First-principles data

With LDA, we obtain for cubic AgTaO3 ((001) biaxial strain, ε = -3%) a cell volume per atom of 11.5 Å³ per atom. When unstrained AgTaO3 (R3c) is measured, the volume is 12.10 Å³/atom (diffraction).

With PBE, we obtain for VSi (Cmmm) a cell volume per atom of 13.0 Å³ per atom.

With PBE, we obtain for NbMn2 (#194) a cell volume per atom of 13.2 Å³ per atom.

With PBEsol, we obtain for InAl3P2As2 (#160) (P = 4 GPa) a cell volume per atom of 21.8 Å³ per atom.

Calculations on TlAlSSe (#160) with PBEsol yield a cell volume per atom of 21.8 Å³ per atom.

With r2SCAN, we obtain for AlCu (R-3m) a cell volume per atom of 13.3 Å³ per atom. As measured, AlCu (C2/m) has a volume of 14.03 Å³/atom (diffraction).

With PET-OMAD-S (machine-learned potential), we obtain for ZrMoPBr (#25) a cell volume per atom of 18.9 Å³ per atom.

With r2SCAN+D3(BJ), we obtain for Zr2TiSSe5 (#8) a cell volume per atom of 23.9 Å³ per atom.

Calculations on Ti3SeS2 (#187) (uniaxial strain ε = +1% along [0001]) with PET-OMat-S (machine-learned potential) yield a cell volume per atom of 15.8 Å³ per atom.

With PBEsol, we obtain for Mg2ZnO3 (#12) a cell volume per atom of 9.5 Å³ per atom.

With PBE+U, we obtain for Hf2ZrTiSe8 (P-42m) a cell volume per atom of 23.6 Å³ per atom.

With PBE, we obtain for SnSi5C3Ge3 (#156) a cell volume per atom of 16.9 Å³ per atom.

With PBE, we obtain for cubic perovskite PbSnO3 (#221) a cell volume per atom of 13.9 Å³ per atom. In the lab, PbSnO3 (Fd-3m) shows a volume of 15.39 Å³/atom (diffraction).

Calculations on FeNi5 (#164) with PBE yield a cell volume per atom of 11.0 Å³ per atom.

Calculations on Mg2Zn3O5 (#166) with SevenNet-0 (machine-learned potential) yield a cell volume per atom of 10.0 Å³ per atom.

With r2SCAN, we obtain for CoNi3Si4 (#146) a cell volume per atom of 10.9 Å³ per atom.

Calculations on ThCoGa4 (#63) with AM05 yield a cell volume per atom of 17.2 Å³ per atom.

Calculations on HfPtSe4 (#12) with LDA yield a cell volume per atom of 22.0 Å³ per atom.

With LDA, we obtain for Li6O2ClBr (#123) (uniaxial strain ε = +3.6% along [001]) a cell volume per atom of 11.7 Å³ per atom.

With PBEsol+D3(BJ), we obtain for GaAl3O6 (#146) a cell volume per atom of 8.8 Å³ per atom.

Calculations on Ga2AlAs3 (#156) ((0001) biaxial strain, ε = +0.8%) with GFN1-xTB (tight binding) yield a cell volume per atom of 23.5 Å³ per atom.

With PBEsol, we obtain for zeta-FeZn13 a cell volume per atom of 13.7 Å³ per atom. Experiment gives it a volume of 14.66 Å³/atom (293 K, diffraction).

With r2SCAN, we obtain for Cr2In (#139) a cell volume per atom of 14.3 Å³ per atom.

Calculations on CsAgO (#139) (P = 4 GPa) with PBEsol yield a cell volume per atom of 22.9 Å³ per atom. Experiment gives CsAgO (I4/mmm) at ambient pressure a volume of 26.96 Å³/atom (diffraction).

Calculations on VTiSi2 (#65) with MACE-MPA-0 (machine-learned potential) yield a cell volume per atom of 13.7 Å³ per atom.

Calculations on Ta3NbC4 (#47) (uniaxial strain ε = +0.75% along [001]) with PET-MAD-S 1.6 (machine-learned potential) yield a cell volume per atom of 11.2 Å³ per atom.

Calculations on TaTiRu2 (P4/mmm) (+1.5% biaxial strain in the (100) plane) with MACE-MPA-0 (machine-learned potential) yield a cell volume per atom of 15.4 Å³ per atom.

With PBEsol, we obtain for tetragonal KCrF3 a cell volume per atom of 14.0 Å³ per atom. When it is measured, the volume is 14.69 Å³/atom (diffraction).

With LDA, we obtain for SnSi2CGe2 (#44) (uniaxial strain ε = +0.8% along [010]) a cell volume per atom of 18.7 Å³ per atom.

With PBEsol, we obtain for GeAs2S2Te2 (#8) (P = 4 GPa) a cell volume per atom of 22.8 Å³ per atom.

Calculations on PdNi3GeSi3 (Pm) with PBE yield a cell volume per atom of 13.4 Å³ per atom.

Calculations on SnSiGe2 (P-4m2) with LAK yield a cell volume per atom of 26.0 Å³ per atom.